First-principles data

tetragonal RbLiSe (P4/nmm), lattice fixed to that of RbLiS / PBEsol0 / calculated smallest direct gap 4.642 eV
cubic aluminum phosphide, biaxially strained by -1% in the (001) plane / DFT-HSE06 / calculated smallest direct gap 4.252 eV [measured: unstrained AlP (F-43m): smallest direct gap = 3.56 eV (300 K)]
rutile MgF2 (P42/mnm) / GW (G0W0 from PBE) / calculated smallest direct gap 11.38 eV [measured: optical gap = 11.8 eV (single crystal)]
cubic NaLi2Sb (Fm-3m), at 7.5 GPa / DFT (LDA) / calculated smallest direct gap 2.521 eV
orthorhombic Rb2PtS2 (Immm) / HSE06@PBE / calculated smallest direct gap 3.009 eV
cubic cadmium sulfide (F-43m), biaxially strained by -3.6% in the (001) plane / GW (G0W0 from PBE) / calculated smallest direct gap 1.865 eV [measured: unstrained CdS (sphalerite, F-43m): band gap = 2.4 eV]
rock-salt LiBr (Fm-3m) / rSCAN / calculated smallest direct gap 5.796 eV [measured: band gap = 7.6 eV (NaCl structure)]
Li2CN2 (I4/mmm) / GW (G0W0 from PBEsol) / calculated smallest direct gap 5.936 eV
trigonal TiSi2C3 (P3m1) / DFT-HSE06 / calculated smallest direct gap 2.109 eV
3C-SiC (F-43m) / DFT-PBEsol / calculated smallest direct gap 4.443 eV [measured: smallest direct gap = 6.0 eV (cubic, 300 K)]
beta-cristobalite SiO2 (I-42d) / PBE+D3(BJ) / calculated smallest direct gap 6.517 eV [measured: SiO2 (P42/mnm): optical gap = 8.75 eV (single crystal, 290 K, optical absorption threshold)]
NaCl-type strontium sulfide, under uniaxial strain of +1% in the [001] direction / HSE06@PBE / calculated smallest direct gap 3.990 eV [measured: unstrained SrS (NaCl structure, Fm-3m): smallest direct gap = 4.83 eV (2 K, at X)]